Calculated properties

At the PET-OMAD-S (machine-learned potential) level, TaW2Mo (space group Immm) (at 4 GPa) shows a volume per atom of 15.8 A^3/atom. At the PET-OMat-S (machine-learned potential) level, LaCo2SiGe (space group I4mm) shows a volume per atom of 16.7 A^3/atom. According to vdW-DF-cx, Zn$_3$BeS$_2$Se$_2$ (space group No. 160) has a volume per atom of 19.7 A^3/atom. According to PBEsol+D3, ZnCu$_2$Cl$_4$ (space group No. 121) has a volume per atom of 19.9 A^3/atom. According to hybrid DFT (HSE06), Al$_3$Ni$_2$Nb (space group No. 123) has a volume per atom of 13.3 A^3/atom. At the hybrid DFT (HSE06) level, CuTe$_2$S (space group No. 8) shows a volume per atom of 24.6 A^3/atom. At the r2SCAN+SOC level, AlIn$_3$PAs$_3$ (space group No. 25) (under 4 GPa) shows a volume per atom of 24.8 A^3/atom. According to DFT (PBEsol), AgRb$_3$F$_4$ (space group No. 71) has a volume per atom of 20.5 A^3/atom. At the PET-MAD-S 1.6 (machine-learned potential) level, C54 TiGe2 (space group Fddd) shows a volume per atom of 15.9 A^3/atom. In experiments on it, the volume is 15.97 Å³/atom (diffraction). According to PBEsol+D3(BJ), SiS (space group No. 36) ((010) in-plane biaxial strain of +1%) has a volume per atom of 20.6 A^3/atom. At the TM level, CuAuSr$_2$As$_2$ (space group No. 187) shows a volume per atom of 23.0 A^3/atom. According to DFT (r2SCAN), Ag$_2$SrTe$_2$ (space group No. 164) has a volume per atom of 29.5 A^3/atom. At the vdW-DF2 level, TaPt8 (space group I4/mmm) shows a volume per atom of 17.3 A^3/atom. According to r2SCAN+SOC, Cu$_2$AgRu (space group No. 25) has a volume per atom of 13.6 A^3/atom. At the DFT (r2SCAN) level, CuPt$_2$Mo$_4$Nb (space group No. 115) shows a volume per atom of 15.4 A^3/atom. According to hybrid DFT (HSE06), Ti4Si3Pd (space group P4/mmm) has a volume per atom of 14.5 A^3/atom.